Task: estimate the DD-RSH-CAM with spin-orbit coupling result for HgCd3Te4 (P-43m).
Answer: theoretical difference between the lowest direct and fundamental band gaps (E_dir − E_g) in DD-RSH-CAM 0.00 eV

Task: estimate the DFT-HSE06 result for ScNb3B8 (P6/mmm).
Answer: theoretical bandgap energy 0.00 eV

Task: estimate the r2SCAN+rVV10 result for Nb2VS4 (Pbcn).
Answer: shear modulus of elasticity 81 GPa and E 194 GPa

Task: estimate the r2SCAN+U result for CuAuCrO5 (Cmme).
Answer: cell volume per atom 14.4 Å³ per atom

Q: What does DFT-r2SCAN give for the (100) surface of Na2Mn2GaTe5 (C2)?
A: The surface energy per unit area is 0.22 J/m^2.

Task: estimate the r2SCAN+rVV10 result for the (10-11) surface of mercury diiodide (HgI2) (P-3m1).
Answer: surface energy per unit area 0.21 J/m^2

Task: estimate the r2SCAN+rVV10 result for Sb3Te5 (I4/mmm).
Answer: enthalpy of formation 0.01 eV atom⁻¹

Task: estimate the PBEsol+DMFT at 600 K, paramagnetic result for Ta2VO6 (P42/mnm) (double counting: following, bands: pbesol, kelvin: 600).
Answer: theoretical energy gap of the paramagnetic state from dynamical mean-field theory 2.2 eV, maximum single-axis long-lived local moment of the paramagnetic phase from DMFT 2.91 Bohr magnetons and maximum DMFT instantaneous local moment √⟨m_z²⟩ 3.00 Bohr magnetons

Q: What does DFT-r2SCAN give for trilithium niobate (Li3NbO4) (C2/m)?
A: The cell volume per atom is 9.3 Å³ per atom.
In the lab, Li3NbO4 (I23) shows a volume of 9.36 Å³/atom (diffraction).

Task: estimate the r2SCAN+U result for CoO (C2/m).
Answer: net magnetic moment μ 0.00 Bohr magnetons per atom

Q: What does r2SCAN+U give for CuZnO2 (Pnnm)?
A: The crystallographic density D_x is 5.85 g/cm³.

Task: estimate the DFT-r2SCAN result for ZrPdB (P-3m1).
Answer: net magnetic moment μ 0.00 Bohr magnetons per atom

Q: What does r2SCAN+DMFT at 600 K with a fixed double counting, paramagnetic give for NiAs-type CrTe (P63/mmc) (double counting: fixed, kelvin: 600)?
A: The DMFT spectral gap in the paramagnetic state is 0.0 eV, the maximum single-axis long-lived local moment of the paramagnetic phase from DMFT is 4.01 Bohr magnetons and the maximum DMFT instantaneous local moment √⟨m_z²⟩ is 4.14 Bohr magnetons.
In experiments on CrTe (B8_1 (NiAs type), P63/mmc), the band gap is 0 eV (metallic, no gap).

Q: What does r2SCAN+rVV10 give for WSi2O7 (P42/mmc)?
A: The theoretical bandgap energy is 2.77 eV.

Q: What does r2SCAN+rVV10 give for MoPNSe3 (C2/m)?
A: The cell volume per atom is 20.2 Å³ per atom.

Task: estimate the r2SCAN+U result for Cu4ZnMn2O8Te (C2/m).
Answer: bulk modulus B 111 GPa

Q: What does r2SCAN+DMFT at 600 K with a fixed double counting, paramagnetic give for Zr2Co2Cd (P4/mbm) (double counting: fixed, bands: r2scan, kelvin: 600)?
A: The DMFT spectral gap in the paramagnetic state is 0.0 eV, the DMFT mass enhancement is 1.29, the Sommerfeld coefficient γ per formula unit from DMFT is 14.2 mJ/(mol K²), the maximum single-axis long-lived local moment of the paramagnetic phase from DMFT is 0.24 Bohr magnetons and the maximum DMFT instantaneous local moment √⟨m_z²⟩ is 1.40 Bohr magnetons.

Task: estimate the DFT-r2SCAN result for Ta6Mo12Ga5AlB24 (P-62m).
Answer: net magnetic moment μ 0.00 Bohr magnetons per atom

Q: What does DFT-r2SCAN give for VWN3 (Pca21)?
A: The cell volume per atom is 9.6 Å³ per atom.

Task: estimate the DFT-r2SCAN result for In5AlO4 (P-3m1).
Answer: crystallographic density D_x 6.69 g/cm³, formation energy ΔE_cp relative to the most competing phases 31 meV/atom, cohesive energy of the solid 4.26 eV atom⁻¹ and DOS at the Fermi level 0.14 per eV per atom

Q: What does r2SCAN+rVV10 give for Cs8CrO5(N3)3F(1-11) (P1) (no spin) (remark: may be polar)?
A: The surface energy per unit area is 0.30 J/m^2.

Task: estimate the DFT-r2SCAN result for CoRhO3 (R3c).
Answer: cell volume per atom 9.5 Å³ per atom

Q: What does DFT-r2SCAN give for Zn3BN3 (I-43m)?
A: The crystallographic density D_x is 5.14 g/cm³, the formation energy ΔE_cp relative to the most competing phases is 228 meV/atom, the cohesive energy of the solid is 3.76 eV atom⁻¹ and the DOS at the Fermi level is 0.17 per eV per atom.

Q: What does r2SCAN+U give for Sr4Ni3O9 (P321) (remark: the magnetic order is undecided)?
A: The net magnetic moment μ is 0.04 Bohr magnetons per atom.

Task: estimate the DFT-r2SCAN result for Li2B3O4N (I-4m2).
Answer: cell volume per atom 6.8 Å³ per atom

Task: estimate the DFT-r2SCAN result for Fe2GeO5(101) (P42/mbc).
Answer: surface energy per unit area 1.15 J/m^2

Q: What does DFT-r2SCAN give for Ti3MnFe2N (F-43m)?
A: The shear modulus of elasticity is 110 GPa and the E is 270 GPa.

Task: estimate the DFT-r2SCAN result for Co4Sn5 (P2/m).
Answer: enthalpy of formation 0.06 eV atom⁻¹

Q: What does r2SCAN+rVV10 give for Mg2WSe5 (P21/c)?
A: The theoretical lowest direct bandgap is 1.41 eV.

Q: What does DFT-r2SCAN give for Zr2Sb2O7 (C2/c)?
A: The net magnetic moment μ is 0.00 Bohr magnetons per atom.

Q: What does DFT-r2SCAN give for Mg2GaSbN4 (Pmn21)?
A: The shear modulus of elasticity is 75 GPa and the E is 191 GPa.

Q: What does r2SCAN+rVV10 give for Na2MgSc2Te5 (C2/m)?
A: The cell volume per atom is 27.9 Å³ per atom.